First-principles data

compound & space group & case & measured & theory & remark & result \\
\hline
CrLiRbO₄ & P31c & - & - & r²SCAN & - & magnetic moment per atom 0.00 μ_B/atom \\
HfLiCsSe₃ & Cmcm & - & - & r²SCAN+rVV10 & - & wavenumber of the lowest optical phonon at the Γ point 39 cm-1; highest zone-centre phonon wavenumber with the longitudinal-optical (LO) correction 462 cm-1 \\
ScYS₃ & Cmcm & - & - & r²SCAN+rVV10 & - & m*_DOS,e 0.63 m_0; electron effective mass in the lightest direction 0.41 m_0; maximum directional electron effective mass 0.79 m_0; energy separation to the next conduction band at the CBM 0.86 eV; hole DOS mass 0.72 m_0; m_h* along the lightest direction 0.34 m_0 \\
CdYCsSe₃ & Cmcm & - & - & r²SCAN+rVV10 & without LO-TO splitting & highest-frequency Γ mode without LO–TO splitting 218 cm-1 \\
Na₇P₅O₁₆ & P1 & - & - & r²SCAN+rVV10 & - & crystal density 2.47 g/cm^3; E_hull (compound itself excluded from the hull) 63 meV per atom; E_coh per atom 4.93 eV/atom \\
CaNb2O6 & P-3 & - & CaNb2O6 (orthorhombic, Pbcn): density = 4.78 g/cm³ (single crystal, X-ray density, X-ray diffraction) & HSE06 & - & calculated lowest direct bandgap 5.49 eV; crystal density 4.45 g/cm^3 \\
ZnSrBaN₂ & P4/mmm & - & - & r²SCAN+rVV10 & - & magnetic moment per atom 0.00 μ_B/atom \\
AlZnIr₂ & Fm-3m & element: Zn & - & PBEsol, harmonic & - & lowest Γ-point optical phonon frequency (PBEsol, negative if imaginary) 151 cm-1; highest Γ-point phonon frequency without LO-TO splitting (PBEsol) 320 cm-1; PBEsol frequency of the softest cell-doubling mode (negative values denote imaginary modes) 89 cm-1; largest imaginary phonon frequency from PBEsol (shown as negative, 0 if none) 0 cm-1; PBEsol highest phonon frequency ω_max 357 cm-1; PBEsol mean phonon frequency ⟨ω⟩ 194 cm-1 \\
Ti2TaB4 & Imm2 & - & - & r²SCAN & - & heat of formation -1.00 eV/atom \\
LiY2Ga & Fm-3m & - & - & PBEsol with the coupling to phonons & - & linear specific heat coefficient 7.08 mJ/(mol K²) \\
Ag₂Te₃ & C2 & gap: HSE06, wavelength: 2000, thickness: 500 & - & r²SCAN+rVV10 with independent particles and HSE06's gap, at long wavelengths & - & independent-particle refractive index in the long-wavelength limit 4.23; static birefringence Δn (IPA) 1.802 \\
Tl2CdSnTe4 & I-42m & - & volume = 32.02 Å³/atom (175 K, diffraction) & r²SCAN+rVV10 & - & volume 32.7 Å3/atom \\
FeLaO₄ & I4₁/amd & transition: Curie & - & r²SCAN+U fit to orders & - & paramagnetic Curie temperature θ_p by total-energy mapping of magnetic orders 63 K \\
GaIn₄Pd₅ & P4/mmm & - & - & r²SCAN, for the best-conducting or the mean polarisation & above a zero of ε1 at 3.79 eV that is too damped to count & lowest plasmon resonance energy (max-conductivity or avg. polarization) 12.77 eV \\
Sc₄LiSe₅ & R-3m & - & - & r²SCAN+rVV10 & - & magnetic moment per atom 0.00 μ_B/atom \\
shandite-type Tl₂Pd₃S₂ & - & - & - & r²SCAN+rVV10 & - & magnetic moment per atom 0.00 μ_B/atom \\